Calculated properties

Ni2AuAg (Pmm2), -3% uniaxial strain along [100] / DFT (PBEsol) / volume: 14 Å³ per atom
GaAlO$_{3}$ (R3c) / rev-vdW-DF2 / volume: 9 Å³ per atom
TaInS2 (P-6m2), +1% uniaxial strain along [1-100] / DFT (PBEsol) / volume: 20 Å³ per atom
ordered As$_{2}$S$_{2}$Te$_{0.5}$Se$_{0.5}$ (Imm2), under uniaxial strain of +3% in the [100] direction / r²SCAN+D3(BJ) / volume: 29 Å³ per atom
W$_{5}$Mo$_{2}$N$_{7}$ (P$\bar{6}$m2), at 4 GPa / MACE-MPA-0 (machine-learned potential) / volume: 10 Å³ per atom
Ge$_{5}$Sn (I$\bar{4}$m2), under uniaxial strain of -0.75% in the [001] direction / GFN1-xTB (tight binding) / volume: 25 Å³ per atom
K$_{4}$Cd$_{2}$CS$_{2}$ (P4/mmm) / PET-MAD-S 1.6 (machine-learned potential) / volume: 27 Å³ per atom
SnPb$_{3}$Se$_{4}$ (Cmmm) / GFN1-xTB (tight binding) / volume: 25 Å³ per atom
Ga$_{3}$B$_{2}$P$_{3}$Sb$_{2}$ (R3m), at 8 GPa / DFT (PBE) / volume: 18 Å³ per atom
wurtzite InN, biaxial ε$_{∥}$ = +1%, (0001) plane / PET-OMat-S+D3(BJ) (machine-learned potential) / volume: 16 Å³ per atom [experiment: unstrained InN (P63mc): volume = 15.39 Å³/atom (diffraction)]
Si$_{3}$C$_{2}$ (Imm2), at 15 GPa / DFT (PBE) / volume: 11 Å³ per atom
Mg$_{3}$CTe (Pm$\bar{3}$m) / PET-OMat-S (machine-learned potential) / volume: 18 Å³ per atom